Formula	Symmetry	experiment	Functional	Formation enthalpy [eV per atom]
Sc2ZrN3	Immm	-	r2SCAN	-2.15
MgHf3N	No. 63	-	r2SCAN	-0.74
ZnAlAsTe	No. 160	-	HSE06+D3	-0.49
antiperovskite Co3ZnN	-	-	r2SCAN	-0.05
Zr9TiIn2	No. 47	-	PBEsol	-0.15
Zr5Zn4	No. 193	-	r2SCAN	-0.23
VMo2O6	P42/mnm	-	r2SCAN+U+rVV10	-2.19
Al2SeS2	No. 109	-	HSE06	-1.14
Ta3Nb2Ru	No. 74	-	r2SCAN	-0.21
SrGa2N2	R-3m	-	r2SCAN	-0.58
BaPt2Sn2	P4/nmm	-	r2SCAN	-0.86
Mg2Pt	I4/mcm	formation enthalpy = -195.6 kJ/mol, or -0.6758 eV/atom (powder, 298 K, solution calorimetry in tin)	r2SCAN	-0.74
SrPdTeO6	No. 149	-	r2SCAN+rVV10	-1.57
K2Zn3Se4	Ibam	-	HSE06	-1.04
MgZn4S5	P3m1	-	r2SCAN+rVV10	-1.09
Ba3In2O6	I4/mmm	-	r2SCAN	-2.41